First-principles data

We ran revTPSS on wurtzite ZnO [P63mc] and found that its lattice constant a is 3.260 Å and its lattice constant c is 5.240 Å. Experiment gives ZnO (P63mc) a = 3.249, c = 5.207 Å (wurtzite, 298 K, natural zincite).

We ran revPBE+D3 on SrMgF₄ (strontium magnesium fluoride) [P2₁] and found that its lattice constant a is 7.610 Å, its lattice constant b is 17.109 Å, its lattice constant c is 7.873 Å and its cell angle β is 104.89 degrees.

When CaAl4O7 [C2/c] is calculated with r2SCAN0, the lattice constant a is 12.802 Å, the lattice constant b is 8.835 Å, the lattice constant c is 5.422 Å and the cell angle β is 106.66 degrees. In experiments on it, a = 12.894, b = 8.89, c = 5.449 Å (powder, X-ray diffraction, on the paper's own axes).

We ran revPBE on Pb₂MnO₄ [P4̄2₁c] and found that its lattice constant a is 13.251 Å and its lattice constant c is 5.241 Å. Experiment gives it a = 12.773, c = 5.142 Å (diffraction).